Simulation summary

| Compound | Symmetry | System | Functional | Remark | Result | experiment |
|---|---|---|---|---|---|---|
| MgZn$_{2}$Se$_{3}$ | I$\bar{4}$m2 | - | HSE06@PBE | - | calculated direct band gap 2.670 eV | - |
| AgNi$_{3}$Au$_{3}$In$_{3}$ | P3m1 | - | DFT-PBEsol | - | heat of formation -0.04 eV per atom | - |
| Co$_{4}$Ni$_{5}$In | P4/mmm | - | DFT-r2SCAN | - | average DOS within approximately ±0.2 eV of the Fermi level 0.982 states/eV per atom; spin polarization near the Fermi level -72.35 %; G$_{H}$ 74.42 GPa; polycrystalline Young's modulus (Hill) 196.9 GPa; elastic tensor component C$_{11}$ 292.0 GPa; elastic tensor component C$_{12}$ 106.0 GPa | - |
| YUO$_{4}$ | P4/mmm | - | rVV10+U | doubtful | average DOS within approximately ±0.2 eV of the Fermi level 0.125 states/eV per atom; spin polarization near the Fermi level 100 % | - |
| Y$_{5}$Ge$_{2}$O$_{12}$ | C2/m | - | DFT-r2SCAN | - | atomic volume 12.7 Å³ per atom | - |
| yttrium oxyfluoride (YOF) | P6$_{3}$/mmc | - | r2SCANh | - | calculated bandgap energy 5.43 eV | YOF (R-3m): band gap 7.2 eV (powder) |
| Ba$_{2}$TiGeO$_{6}$ | P4/mmm | - | SevenNet-0 (machine-learned potential) | - | G$_{H}$ 96.28 GPa; polycrystalline Young's modulus (Hill) 238.9 GPa; elastic tensor component C$_{11}$ 298.8 GPa; elastic tensor component C$_{12}$ 61.14 GPa; elastic tensor component C$_{13}$ 103.2 GPa; elastic tensor component C$_{33}$ 248.0 GPa | - |
| Al5PtPd2 | I4/mmm | - | EAM (force field) | - | elastic tensor component C$_{44}$ 56.67 GPa; Poisson's ratio (Voigt–Reuss–Hill average) 0.342; polycrystalline longitudinal sound velocity 5.098 km/s; polycrystalline shear wave velocity 2.500 km/s; Debye temperature Θ$_{D}$ from the average sound velocity 336.0 K | - |
| C$_{9}$H$_{14}$I$_{6}$N$_{2}$O$_{4}$ | P2$_{1}$ | - | r2SCAN+D3(BJ) | doubtful: it includes the strain energy of another functional's geometry | heat of formation -0.33 eV per atom | - |
| InBi$_{2}$ | P6/mmm | - | DFT-PBEsol | - | average DOS within approximately ±0.2 eV of the Fermi level 0.509 states/eV per atom | - |
| Ti$_{3}$Ni$_{4}$Ge$_{4}$ | Immm | -0.5% biaxial strain in the (001) plane | PET-OMat-S (machine-learned potential) | - | atomic volume 13.9 Å³ per atom | - |
| CoPd$_{3}$Sn$_{4}$ | P$\bar{3}$m1 | - | BLYP | - | average DOS within approximately ±0.2 eV of the Fermi level 0.513 states/eV per atom | - |
| FeIr4Cd3 | P4/mmm | - | DFT-HSE06 | - | calculated bandgap energy 0.00 eV | - |
| ordered Sn$_{0.5}$Ge$_{0.4}$Si$_{0.1}$ | Cm | - | DFT-r2SCAN | - | average DOS within approximately ±0.2 eV of the Fermi level 0.011 states/eV per atom | - |
| Al4B2N2As3P | P1 | at 5 GPa | DFT-r2SCAN | - | median energy of optical excitations 5.469 eV | - |
| FeCoNi$_{6}$ | P4/mmm | - | DFT (LDA) | - | average DOS within approximately ±0.2 eV of the Fermi level 1.348 states/eV per atom; spin polarization near the Fermi level -76.05 %; G$_{H}$ 117.2 GPa; polycrystalline Young's modulus (Hill) 304.8 GPa; elastic tensor component C$_{11}$ 444.5 GPa; elastic tensor component C$_{12}$ 116.5 GPa | - |
| Y$_{2}$S$_{2}$Se | C2 | - | DFT-HSE06 | - | atomic volume 27.2 Å³ per atom | - |
| B$_{5}$P$_{2}$AsSb$_{2}$ | R3m | - | PET-MAD-S 1.6 (machine-learned potential) | - | bulk elastic modulus 133 GPa | - |
| ordered AgI$_{2}$Br$_{0.5}$Cl$_{0.5}$ | Pm | - | PET-OMAD-S+D3(BJ) (machine-learned potential) | without LO-TO splitting | highest optical phonon frequency at Γ 208 cm-1 | - |
| Hf$_{2}$CN$_{4}$ | P$\bar{3}$m1 | +1% biaxial strain in the (0001) plane | DFT-HSE06 | - | calculated bandgap energy 3.51 eV | - |
| CoNi5Al | I4mm | - | GAM | - | average DOS within approximately ±0.2 eV of the Fermi level 1.272 states/eV per atom; spin polarization near the Fermi level -72.46 %; largest atomic spin magnetic moment 1.901 Bohr magnetons | - |
| SrRh4P3 | P4/mmm | +1.2% shear strain between [110] and [001] | DFT-r2SCAN | - | average DOS within approximately ±0.2 eV of the Fermi level 0.326 states/eV per atom; total energy per atom referenced to zero strain 0.294 meV atom⁻¹; shear stress τ 0.500 GPa | - |
| BaTiRuO6 | P-31m | at 4.5 GPa | DFT-r2SCAN | - | atomic volume 13.8 Å³ per atom | - |
| C$_{6}$H$_{4}$F$_{4}$Br$_{2}$N$_{2}$ | P$\bar{1}$ | - | HSE06+D3 | - | a-axis lattice constant 6.111 Å; unit cell dimension b 5.994 Å; lattice parameter c 7.565 Å; mass density 2.257 g/cm³; average distance from each atom to its closest neighbor 1.291 Å | - |
| Co$_{2}$Pt$_{2}$PdNi | P4mm | - | PBEsol+DMFT | - | largest lasting magnetic moment of any d shell in the paramagnetic regime 1.570 Bohr magnetons; largest instantaneous d-shell magnetic moment 1.888 Bohr magnetons; quasiparticle mass enhancement 1/Z 3.238 | - |
| AgZnAlSe$_{3}$ | Cc | - | DFT-PBEsol | - | heat of formation -0.59 eV per atom | - |
| ordered LuSe$_{0.8}$S$_{0.2}$ | I4/mmm | - | DFT-r2SCAN | - | average DOS within approximately ±0.2 eV of the Fermi level 0.362 states/eV per atom | - |
| NbWPtCu | Pmm2 | at 8 GPa | DFT-PBEsol | - | atomic volume 14.4 Å³ per atom | - |
| Bi$_{2}$SeO$_{6}$ | Ccce | - | DFT-PBEsol | - | threshold energy for strong absorption (10 per micrometer) 3.276 eV; reflectance at 589 nm 20.43 %; n at 589 nm 2.650; extinction coefficient at 589 nm 0.000; n at 193 nm 2.221; extinction coefficient at 193 nm 1.593 | - |
| LaAu$_{2}$CuGa$_{2}$ | P$\bar{3}$m1 | - | DFT-r2SCAN | - | atomic volume 19.8 Å³ per atom | - |
| NbMo2Pt2Ge6 | Cm | - | DFT-r2SCAN | - | average DOS within approximately ±0.4 eV of the Fermi level 0.510 states/eV per atom | - |
| In$_{2}$AsBi | I$\bar{4}$2d | - | SevenNet-0 (machine-learned potential) | - | bulk elastic modulus 35 GPa | - |